Computed values

compound, symmetry, case, theory, remark, cell volume per atom [Å³/atom], expt.
trigonal MgO8Zn7, P3m1, -, MACE-MPA-0 (machine-learned potential), -, 12, -
trigonal Au2CaGa2Sr, P-3m1, "ε_[1-100] = +0.75%, uniaxial", mBEEF, -, 24, -
orthorhombic AgAl, Pmmn, -, r2SCAN+SOC, -, 16, AgAl (R-3m): volume 17.18 Å³/atom (diffraction)
TaRh2B4, Immm, -, SevenNet-0 (machine-learned potential), doubtful: it relaxed to a cell whose proportions differ from the given one's by over 8%, 10, -
orthorhombic Hf6In3Nb2W, Cmmm, -, PBEsol, -, 20, -
HfTiCu, I4mm, -, PET-MAD-S 1.6 (machine-learned potential), -, 17, -
Ga3AsSb2, I-4m2, -, PBEsol, -, 27, -
trigonal AlAs4In3, P3m1, -0.75% (0001) biaxial strain, PBEsol, -, 26, -
orthorhombic NiPd8Pt, Cmmm, -, PET-OMat-S (machine-learned potential), -, 15, -
Ba2ScO4, I4/mmm, -, SevenNet-0 (machine-learned potential), -, 17, -
monoclinic GePbSnTe3, Cc, -, PBEsol, -, 30, -
trigonal Cd4Hg3MgTe8, P3m1, -, r2SCAN, -, 35, -
Sn3Si2, Imm2, +1% uniaxial strain along [010], HSE12s, -, 29, -
tetragonal SSeZn2, P-4m2, under 4.5 GPa pressure, Stillinger-Weber (force field), -, 20, -
trigonal KS2Y, P-3m1, -, PBEsol, -, 25, "KS2Y (R-3m): volume 25.54 Å³/atom (293 K, diffraction)"
tetragonal AuCd2InS4, I-42m, -, HSE06, -, 25, -
hexagonal As4Ca3P2Sr3, P-62m, -, LDA, -, 26, -
TlAsTe2, R3m, -, PBEsol, -, 30, -
monoclinic Nb2O8PbSr, C2/m, -, HSE12s, -, 17, -
tetragonal CuOSSc, P4/nmm, -, r2SCAN, -, 14, -
CaTiF6, Fm-3m, -, r2SCAN, -, 17, CaTiF6 (R-3m): volume 16.99 Å³/atom (diffraction)
tetragonal SrS2 (strontium disulfide), I4/mcm, under 4.5 GPa pressure, r2SCAN, -, 22, -
monoclinic AuCuRb2Se2, C2/m, -, r2SCAN+D3(BJ)-ATM+SOC, -, 33, -
orthorhombic C6PbSi5, Pmm2, -, r2SCAN, -, 11, -